DFT results

Compound & Space group & System & Method & Remark & Result & experiment \\
\hline
body-centered cubic Mo & - & - & CHGNet 0.3.0 (machine-learned potential) & - & average volume per atom 15.9 Å^3/atom & volume = 15.58 Å³/atom (diffraction) \\
CuPt-ordered In$_{0.5}$Ga$_{0.5}$P & - & - & GFN1-xTB (tight binding) & - & average volume per atom 24.1 Å^3/atom & - \\
FeZr$_{2}$B$_{2}$ & P4/mbm, No. 127 & shear strain of +1.2% between the [001] and [100] directions & MACE-MPA-0 (machine-learned potential) & - & E$_{strain}$ 0.636 meV atom⁻¹; shearing stress (τ) 1.343 GPa & - \\
FeTaGe & P$\bar{6}$2m, No. 189 & - & DFT-PBEsol & - & crystallographic density D$_{x}$ 12.49 g/cc; mean nearest-neighbor separation 2.465 angstrom; cell parameter a 6.178 angstrom; c-axis lattice parameter 3.732 angstrom; mean distance d$_{avg}$ of the 11 nearest atoms from the Ta site 2.770 angstrom & - \\
CrMo$_{2}$Ta$_{3}$N$_{6}$ & P3m1, No. 156 & +1% (0001) biaxial strain & DFT-PBEsol & - & cell parameter a 2.878 angstrom; c-axis lattice parameter 16.81 angstrom; crystallographic density D$_{x}$ 11.99 g/cc; mean nearest-neighbor separation 2.158 angstrom; distance from tantalum to the closest atom in its first coordination shell 2.189 angstrom; maximum first-shell Ta–neighbour separation r$_{max}$ 2.220 angstrom & - \\
AlAuTe$_{2}$ & P3m1, No. 156 & -2.4% (0001) biaxial strain & DFT-PBEsol & - & electronic density of states near the Fermi level (within about 0.2 eV) 0.290 states/eV per atom; ⟨v$_{F}$⟩ 3.380 10⁵ m/s; E$_{strain}$ 8.237 meV atom⁻¹; direction-averaged in-plane stress σ$_{ip}$ (positive for tension) -1.779 GPa & - \\
ordered Sn$_{0.25}$Ge$_{0.25}$Si$_{0.5}$O$_{2}$ & Immm, No. 71 & shear strain of +3% between the [001] and [100] directions & DFT-HSE06 & - & calculated band gap E$_{g}$ 4.41 eV & - \\
ordered Zr$_{0.5}$Hf$_{0.5}$Si & P2$_{1}$/m, No. 11 & - & PET-OMat-S (machine-learned potential) & without LO-TO splitting & maximum zone-center phonon frequency (no LO-TO splitting) 389 1/cm & - \\
RbCuTiN2 & P-4m2 & +3% uniaxial strain along [100] & DFT-r2SCAN & - & c-axis lattice parameter 6.481 angstrom; crystallographic density D$_{x}$ 4.400 g/cc; mean nearest-neighbor separation 2.192 angstrom; distance from rubidium to the closest atom in its first coordination shell 2.931 angstrom; maximum first-shell Rb–neighbour separation r$_{max}$ 3.694 angstrom; strain averaged over the two transverse directions -0.754 % & - \\
Janus SnSSe & P3m1 & -1% biaxial strain in the (0001) plane & PBEsol+D3(BJ) & - & average volume per atom 22.2 Å^3/atom & - \\
nevskite (BiSe) & P-3m1 & - & r2SCAN+D4 & doubtful: it includes the strain energy of another functional's geometry & formation enthalpy -0.36 eV/atom & formation enthalpy = -46.1 kJ/mol (298.15 K) \\
InGaSSe & R3m & - & PBE+D3(BJ) & without LO-TO splitting & maximum zone-center phonon frequency (no LO-TO splitting) 298 1/cm & - \\
beta-BiAgSe$_{2}$ & - & uniaxial strain ∥ [11$\bar{2}$0]: +1.2% & MACE-MPA-0 (machine-learned potential) & without LO-TO splitting & maximum zone-center phonon frequency (no LO-TO splitting) 148 1/cm & - \\
Si$_{2}$CGe & I$\bar{4}$2d, No. 122 & under biaxial strain of +1.5% in the (100) plane, other dimensions fixed & PET-OMat-S (machine-learned potential) & - & wavenumber of the lowest-lying optical phonon at the Brillouin zone centre (negative if imaginary) 149.9 1/cm & - \\
Zn$_{5}$MgO$_{6}$ & R3, No. 146 & under biaxial strain of +2% in the (0001) plane, other dimensions fixed & HSE06@PBE & - & calculated band gap E$_{g}$ 2.73 eV & - \\
rock-salt LiCl & Fm$\bar{3}$m, No. 225 & -2% (110) biaxial strain & PBE0 & - & calculated band gap E$_{g}$ 8.77 eV & unstrained LiCl (NaCl structure, Fm-3m): band gap = 9.3 eV \\